DFT results

With DFT-LDA, we obtain for the (110) surface of MgO (F-43m) (9.6 Å film) a theoretical lowest direct bandgap of 3.177 eV. Experimentally, bulk MgO (Fm-3m) has a band gap of 7.7 eV (approximate).
With HSEsol, we obtain for MgCdS2(11-20) (R3m) (4.1 Å slab) a theoretical electronic band gap of 3.81 eV.
With PBE+D3(BJ), we obtain for Mg2Hg2SeTe3 (Pm) a mean atomic volume of 31.8 Å³/atom.
Calculations on TaNbO5 (Pmn21) with GGA-PBEsol yield a density of 6.066 g/cc, a mean NN distance of 1.885 Å, a cell length a of 3.834 Å, a lattice constant b of 3.901 Å, a cell length c of 12.96 Å and an average bond length from Nb to its 2 closest atoms of 1.842 Å.
Calculations on PbSnSSe(11-20) (R3m) (4.2 Å slab) with HSE06@PBE yield an EA of 3.20 eV.
Calculations on AlBN2(11-20) (R3m) (4.3 Å slab) with GGA-PBE yield an E_surf of 1.57 J m⁻².
With GGA-PBE, we obtain for neutral Va_{Ti} in HfTiSi4 (Amm2) (calculated in a cell of 30 atoms) a mean density of states in a window of roughly ±0.4 eV centred on E_F of 0.255 states/eV per atom.
With DFT-LDA, we obtain for the (110) surface of MgAg (Pm-3m) (4.6 Å film) a WF of 4.01 eV.
With MACE-MPA-0+D3(BJ) (machine-learned potential), we obtain for Sc3InAlN5 (R3m) a heat of formation of -1.47 eV atom⁻¹.
Calculations on neutral C_{i} in 3C-silver (calculated in a cell of 27 atoms) with GGA-PBEsol (remark: doubtful) yield a mean density of states in a window of roughly ±0.4 eV centred on E_F of 0.306 states/eV per atom.
Calculations on Mo_{W} in WSnS2Se2 (P3m1) (1 out of 4) with PET-OMAD-S (machine-learned potential) (remark: doubtful: it includes the strain energy of another functional's geometry) yield a substitution energy E_sub of -0.32 eV.
With GGA-PBEsol, we obtain for Fe5Co2(110) (C2/m) (7.7 Å slab) a WF of 4.60 eV.
With r2SCAN meta-GGA, we obtain for the (010) surface of Cd2HgSTe2 (Imm2) (8.9 Å film) a mean NN distance of 2.665 Å, a film thickness measured between the outermost atomic centers of 7.314 Å and a min. internuclear distance of 2.487 Å.
With PET-OMat-S (machine-learned potential), we obtain for Bi_{Os} in RbOs2O6 (I41/amd) (1 out of 8) a substitution energy E_sub of 0.70 eV.
Calculations on Na substituting for K in KAu4Sn2 (I4/mcm) (1 in 4) with GGA-PBE (remark: doubtful) yield a substitution energy E_sub of 0.28 eV.
With r2SCAN meta-GGA, we obtain for tetrapalladium sulfide(100) (P-421c) (10.2 Å slab) a WF of 4.80 eV.
Calculations on TiMoN2(10-10) (P-3m1) (7.4 Å slab) with revPBE yield a WF of 3.83 eV.
With PBE+D3(BJ), we obtain for Sn2SSe3 (P2/m) a heat of formation of -0.40 eV atom⁻¹.
Calculations on MgZnGaAl3O8 (R3m) with HSE06@PBE yield a theoretical electronic band gap of 5.81 eV.
With HSE06 hybrid DFT, we obtain for CoAl2O4 (Fd-3m) a theoretical ε(lowest unoccupied) − ε(highest occupied) of 5.123 eV and a maximum spin magnetic moment on a single atom of 2.683 μB. Experimentally, CoAl2O4 (Fd-3m) has an ordered moment of 2.4 μB (spinel, powder, for Co, 1.6 K, zero-field 59Co NMR with measured hyperfine coupling).
Calculations on a (100) film of ZrO2 (about 9 Å thick) with HSE06@PBE yield an ionization energy of 6.27 eV.
Calculations on In3Ga2P2As3 (Imm2) with GGA-PBEsol yield a density of 5.170 g/cc, a mean NN distance of 2.465 Å, a cell length a of 4.104 Å, a lattice constant b of 20.64 Å, a cell length c of 5.845 Å and an average bond length from Ga to its 4 closest atoms of 2.434 Å.
Calculations on Sb substituting for Ge (site 2 of 2) in InGe2BiSe5 (P3m1) (12.5% Sb) with rev-vdW-DF2 yield a cell length a of 4.025 Å, a cell length c of 16.46 Å, an average distance from the dopant site to its 3 nearest neighbors of 2.737 Å and a relative change in volume per atom of 0.706 %.
Calculations on GeSnO4 (P21/c) with r2SCAN meta-GGA yield a theoretical electronic band gap of 1.92 eV.